{"compound": "antifluorite Rb2Se", "space_group": "Fm-3m, No. 225", "system": "(001) in-plane biaxial strain of +1.5%", "method": "DFT-LDA", "calculated VBM–CBM gap [eV]": 1.76}
{"compound": "hexagonal diamond Si", "method": "GFN1-xTB (tight binding)", "volume per atom [Å^3/atom]": 22.0, "measured": "Si (Fd-3m): volume 20.02 Å³/atom (diffraction)"}
{"compound": "Li2O", "space_group": "Fm-3m", "method": "DFT (PBEsol)", "remark": "without LO-TO splitting", "ω_max(Γ) [cm^-1]": 535, "measured": "highest zone-centre phonon 520 cm⁻¹ (antifluorite, powder, Raman spectroscopy)"}
{"compound": "B2 MgAg", "system": "at a pressure of 2.5 GPa", "method": "EAM (force field)", "remark": "without LO-TO splitting", "ω_max(Γ) [cm^-1]": 251}
{"compound": "hcp Lu", "method": "DFT (PBEsol)", "density of states N(E) averaged over approximately EF ± 0.2 eV [states/eV per atom]": 1.634, "Fermi-surface average of vF [10⁵ m/s]": 3.053, "Hill shear modulus [GPa]": 35.67, "E_VRH [GPa]": 86.45, "elastic modulus C11 [GPa]": 99.46, "elastic modulus C12 [GPa]": 29.33, "measured": "shear modulus 27.2 GPa (single crystal, Hill average of measured single-crystal constants), Young's modulus 68.6 GPa, C11 86.2 GPa (single crystal), C12 32 GPa (hcp, single crystal, 300 K)"}
{"compound": "B2 LuAu", "space_group": "Pm-3m", "method": "DFT (PBEsol)", "volume per atom [Å^3/atom]": 21.0, "measured": "volume 21.35 Å³/atom (diffraction)"}
{"compound": "ZrVC2", "space_group": "P4/mmm, No. 123", "method": "DFT-LDA", "elastic modulus C13 [GPa]": 112.3, "elastic modulus C33 [GPa]": 608.9, "elastic modulus C44 [GPa]": 168.4, "Poisson's ratio (Hill)": 0.217, "polycrystalline P-wave velocity [km/s]": 8.959, "aggregate shear-wave velocity VS [km/s]": 5.389}
{"compound": "L12 ScAl3", "method": "r2SCAN meta-GGA", "remark": "doubtful", "Fermi-surface average of vF [10⁵ m/s]": 8.343}
{"compound": "InAl2P2As", "space_group": "P3m1, No. 156", "method": "HSE06 hybrid DFT", "calculated direct band gap [eV]": 1.923}
{"compound": "Mg2SiO4", "space_group": "Fd-3m", "method": "PET-OMAD-S (machine-learned potential)", "orientation-averaged phonon thermal conductivity at 300 K [W/m-K]": 30.32, "average κL at 300 K (isotopically pure) [W/m-K]": 31.15, "measured": "Mg2SiO4 (forsterite, Pnma): thermal conductivity 3 W/(m K) (ceramic, 298 K)"}
{"compound": "zinc-blende CdTe", "system": "biaxially strained by +3.6% in the (001) plane, cell otherwise fixed", "method": "DFT (PBEsol)", "directional harmonic mean hole mass ⟨1/mh*⟩⁻¹ [m0]": 0.093, "energy difference ΔE with respect to the unstrained lattice [meV atom⁻¹]": 22.36, "mean in-plane normal stress in the tension-positive convention [GPa]": 2.719, "measured": "unstrained CdTe (F-43m): hole mass 0.72 m_e"}
{"compound": "full-Heusler TiNi2Sn", "method": "DFT-LDA", "density of states N(E) averaged over approximately EF ± 0.2 eV [states/eV per atom]": 0.628, "Fermi-surface average of vF [10⁵ m/s]": 3.133}